formula; space group; case; lab value; functional; remark; result
GeSiCSn; P3m1; -; -; PBEsol; without LO-TO splitting; highest phonon wavenumber at q = 0 (without LO–TO splitting) 693 cm-1
IrSbTe; Pca21; -; -; PBEsol; -; average volume per atom 22 A^3/atom
barium difluoride; P6₃/mmc; -; BaF2 (Fm-3m): formation enthalpy = -1207.1 kJ/mol, or -4.1703 eV/atom (298 K); LAK; doubtful: it includes the strain energy of another functional's geometry; E_f -4.2 eV atom⁻¹
ordered Hf₀.₅Zr₀.₅B₂; Pmma; 2 + 2 superlattice; -; r²SCAN; -; "electron-phonon interaction constant lambda 0.130; mean free path le of conduction electrons at 300 K 45.94 nm"
ordered Hg₀.₂₅Zn₀.₇₅S₀.₇₅Te₀.₂₅; R3m; +1.6% uniaxial strain along [1-100]; -; r²SCAN; -; "lattice parameter c 40.19 angstrom; D_calc 5.566 g/cm^3; mean nearest-neighbour (NN) spacing 2.411 angstrom; minimum first-shell distance around Hg 2.498 angstrom; longest Hg–neighbour distance in the first coordination sphere 2.788 angstrom; average transverse strain -0.549 %"
PbBaI; R3̄m; -; -; r²SCAN+D3(BJ); -; E_f -1.4 eV atom⁻¹
HfScSb; P4/nmm; -; -; HSE06; -; calculated energy band gap 0.0 eV
SnZnNa₂Te₄; I4̄; -; -; GAM; -; E_f -0.5 eV atom⁻¹
Rh₂MgCaN₂; P4/mmm; -; -; HSE12s; -; calculated energy band gap 0.0 eV
LaCaNaF₆; P3; -2% biaxial strain in the (0001) plane; -; r²SCAN; -; calculated direct band gap 7.541 eV
Al₃VMn₂; P4/mmm; -; -; HSE06; -; calculated energy band gap 0.0 eV
AlAgSiSe₄; I4̄; -; -; MACE-MPA-0 (machine-learned potential); -; "c44 19.46 GPa; Poisson's ratio (Hill) 0.308; polycrystalline P-wave velocity 3.428 km s⁻¹; isotropic aggregate VS 1.805 km s⁻¹; Debye temperature from elastic constants 202.0 K"
PdKCsI₄; Pmmm; -; -; WC; -; average electron effective mass 0.79 m₀
Pt₂YCa; P4/mmm; -; -; PBEsol; -; average volume per atom 21 A^3/atom
NbTa₂VC₄; P4/mmm; -; -; PBEsol; -; "c33 735.2 GPa; c44 177.7 GPa; Poisson's ratio (Hill) 0.223; polycrystalline P-wave velocity 7.567 km s⁻¹; isotropic aggregate VS 4.520 km s⁻¹; Debye temperature from elastic constants 679.9 K"
2H-germanium; -; -; "Ge (P63/mmc): a = 3.986, c = 6.577 Å (nanostructure, synchrotron X-ray diffraction); Ge (diamond, Fd-3m): density = 5.3 g/cm³ (300 K)"; r²SCAN; -; "cell length a 3.997 angstrom; lattice parameter c 6.603 angstrom; D_calc 5.281 g/cm^3; mean nearest-neighbour (NN) spacing 2.452 angstrom; mean interatomic distance between germanium and its 4 nearest neighbouring atoms 2.457 angstrom"
In₃Pd₂Mg; P6/mmm; -; -; r²SCAN; -; average volume per atom 21 A^3/atom
Hg4STe3; Pmm2; on the lattice of Cd4STe3; -; r²SCAN; -; "mean nearest-neighbour (NN) spacing 2.701 angstrom; average distance from the Hg site to its 4 nearest neighbors 2.769 angstrom"
Ga2Al4N5P; P3m1; +0.75% biaxial strain in the (11-20) plane; -; r²SCAN+rVV10; -; calculated energy band gap 0.0 eV
Al₂Ta₃Si₄; C2; on the lattice of Mo3Al2Si4; -; r²SCAN; -; "mean nearest-neighbour (NN) spacing 2.548 angstrom; average distance from the Ta site to its 10 nearest neighbors 2.660 angstrom"
Na2CdGeSe4; I-42m; -; -; r²SCAN; -; "minimum optical phonon frequency ω_min at the Γ point (imaginary modes negative) 51.58 cm-1; average electronic part of the relative permittivity 5.873; long-wavelength index of refraction (isotropic average) 2.424"
ordered Cd₀.₅Zn₀.₅S₀.₇₅Se₀.₂₅; R3m; -; -; vdW-DF3-opt2; -; calculated direct band gap 0.952 eV
strontium hafnium oxide; R3̄c; -; SrHfO3 (Pnma): band gap = 6.1 eV (film, spectroscopic ellipsometry); r²SCAN; -; calculated direct band gap 4.722 eV
ordered CuAlS₀.₅Se₁.₅; C2; -; -; r²SCAN; -; E_f -0.8 eV atom⁻¹
Cu; Fm-3m; +2% uniaxial strain along [110], other dimensions held; unstrained Cu (Fm-3m): electron–phonon coupling constant = 0.08 (femtosecond pump-probe reflectivity); PBEsol; -; "electron-phonon interaction constant lambda 0.126; mean free path le of conduction electrons at 300 K 38.99 nm"
ordered Mg₀.₅Zn₀.₅Se; R3̄m; -; -; mBJ; doubtful; hole effective mass mh* harmonically averaged over directions 0.644 m₀
Cs2K3NaH4F2; C2; +1% biaxial strain in the (001) plane; -; r²SCAN; -; "cell length a 6.600 angstrom; unit-cell parameter b 13.64 angstrom; lattice parameter c 6.480 angstrom; D_calc 2.625 g/cm^3; mean nearest-neighbour (NN) spacing 2.567 angstrom; minimum first-shell distance around Na 2.296 angstrom"
Pt₂TiS₂Se₄; P3m1; -1% biaxial strain in the (0001) plane; -; LDA; -; average volume per atom 19 A^3/atom
ordered SnPbSTe₀.₅Se₀.₅; Pm; +1.2% uniaxial strain along [100]; -; DD-RSH-CAM; -; calculated energy band gap 0.9 eV
cotunnite-type calcium difluoride; -; -; CaF2 (fluorite, Fm-3m): highest zone-centre phonon = 320 cm⁻¹ (Raman spectroscopy); r²SCAN; without LO-TO splitting; highest phonon wavenumber at q = 0 (without LO–TO splitting) 428 cm-1
Ca₂H₃Br; P3̄m1; -; -; PBEsol; doubtful: it relaxed to a cell whose proportions differ from the given one's by over 8%; calculated energy band gap 1.4 eV
SrPt2ZnCd; I-4m2; -; -; r²SCAN+SOC; -; E_f -0.6 eV atom⁻¹